First-principles data

We ran r2SCAN meta-GGA on La2AlN3 in C2/c and found that its net magnetic moment μ is 0.00 μ_B/atom.

When iron monogermanide (FeGe) in #62 is calculated with r2SCAN meta-GGA, the bulk elastic modulus is 131 GPa. In experiments on FeGe (cubic B20, P213), the bulk modulus is 130 GPa (295 K, high-pressure synchrotron powder diffraction).

When Li2MgZnN2 in #115 is calculated with HSE06 hybrid DFT, the formation enthalpy is -0.48 eV/atom.

When MoCr4 in #87 is calculated with r2SCAN meta-GGA, the net magnetic moment μ is 0.00 μ_B/atom.